Calculated properties

compound  space group  system  functional  enthalpy of formation [eV atom⁻¹]  measured
In₁₇Al₆O₃₆B  P1  -  r²SCAN  -2.2  -
Bi₄TiBa₄  P4̄3n  -  r2SCAN+rVV10  -1.0  -
GaSc₂P  Cmcm  -  r²SCAN  -1.2  -
TiTa2Se4  C2/m  -  GGA-PBEsol  -0.9  -
Nb₅Ge  Cmmm  -  BEEF-vdW  -0.1  -
AlLiGeTe₄  I4̄  -  r2SCAN+rVV10  -0.5  -
Ta5Al3C  P63/mcm  -  r²SCAN  -0.4  -
CdCa₂P₂  Cmc2₁  -  HSE  -1.0  -
Lu₂₃LaSr₁₂O₄₈  Cm  -  r²SCAN  -3.6  -
PbSr₃O₄  Pm3̄m  -  r²SCAN  -2.5  -
GdOF  R-3m  -  r²SCAN  -4.1  formation enthalpy = -1201 kJ/mol (powder, 298 K, oxide melt drop solution calorimetry)
D019 GaTi₃  -  -  r²SCAN  -0.3  -
NaScW2O8  P2/c  no spin  r²SCAN  -2.7  -
Au₃Rh₂Y₃  P6̄2m  -  r²SCAN  -0.9  -
Nb₄Li₂O₁₁  C2/c  -  r2SCANh  -2.8  -
Ba₃SeO₆  C2/m  -  r2SCAN+rVV10  -2.3  -